DFT-r2SCAN gives the (100) surface of Ir3Zn (Imm2) (5.4 Å film) a DOS near EF (about ±0.2 eV) of 1.045 states/eV per atom.
DFT-PBEsol gives the point defect Sb_Te in a sheet of Pt₃TeSe₅ (1/4 substitution) a substitutional energy of 0.90 eV.
r2SCAN+SOC gives the point defect Va_Y⁰ (next to 12 Ir, 1 Y and 3 Zr) in Y₃ZrIr₈ (Cm, No. 8) (36-atom supercell, referenced to the pure elements) (remark: doubtful: it includes the strain energy of another functional's geometry) a formation energy E_f of 3.36 eV.
DFT-r2SCAN predicts that LaRhGe(11-20) (P6₃/mmc, No. 194) (8.5 Å thick) has a mean nearest-neighbour (NN) spacing of 2.600 Å, a film thickness (nucleus to nucleus) of 6.830 Å and a shortest interatomic contact of 2.405 Å.
DFT-PBEsol gives Ge₃SSeTe(010) (Cm, No. 8) (5.9 Å thick) an electron affinity of 4.26 eV.
Measurements on Gd2Sn2O7 (Fd-3m) find a band gap of 4.9 eV (experimental value quoted from Pei et al.) and an ordered moment of 6 μB (pyrochlore, for Gd, 0.1 K, powder neutron diffraction). DD-RSH-CAM predicts that gadolinium stannate (Gd₂Sn₂O₇) (Fd-3m, No. 227) has a calculated widest DOS gap near the Fermi level EF of 5.540 eV, a calculated E_gap (HOMO-LUMO) of 5.540 eV and a highest spin magnetic moment among all atomic sites of 6.981 μB.
DFT-HSE06 gives Mg₃Y₃CuGe₂ (P-62m, No. 189) a calculated band-gap energy of 0.00 eV.
Experiment gives undoped Mg2PN3 (Cmc21) a band gap of 5.3 eV (powder, N K-edge X-ray emission and absorption spectroscopy). WC predicts that Au substituting for P in Mg2PN3 (Cmc21) (25% Au) has a calculated widest DOS gap near the Fermi level EF of 2.056 eV and a calculated E_gap (HOMO-LUMO) of 0.056 eV.
DFT-r2SCAN predicts that the (11-20) surface of PbSn2Se2Te (P3m1) (8.6 Å film) has an electron affinity of 3.59 eV.
DFT-HSE06 predicts that the point defect In_V (site 1 of 3) in HfV₃O₈ (Pmmm, No. 47) (1/9 substitution) (remark: doubtful: it includes the strain energy of another functional's geometry) has a substitutional energy of 4.54 eV.
DFT-HSE06 predicts that TaRu₃ (Pm-3m, No. 221) has a mean atomic volume of 14.3 Å^3/atom.
DFT-r2SCAN gives PbCd₂ZnSe₄ (Cm, No. 8) a mean atomic volume of 28.9 Å^3/atom.
DFT-HSE06 predicts that In₃Ga₂Te₅ (C2/m, No. 12) has a DOS near EF (about ±0.4 eV) of 0.362 states/eV per atom.
r2SCAN+D3(BJ)-ATM predicts that a neutral Nb-on-Rh antisite (site 2 of 2) in HfNbRh6 (P4/mmm) (32-atom cell, from the pure elements) has a formation energy E_f of 0.87 eV.
DFT-HSE06 predicts that RhNiSi₄(11-20) (R-3m, No. 166) (7.8 Å thick) (remark: doubtful: it includes the strain energy of another functional's geometry) has a surface energy σ of 1.39 J/m^2.
DFT-r2SCAN gives AgSn₅(100) (Cmmm, No. 65) (10.0 Å thick) a mean nearest-neighbour (NN) spacing of 2.960 Å, a film thickness (nucleus to nucleus) of 8.259 Å and a shortest interatomic contact of 2.878 Å.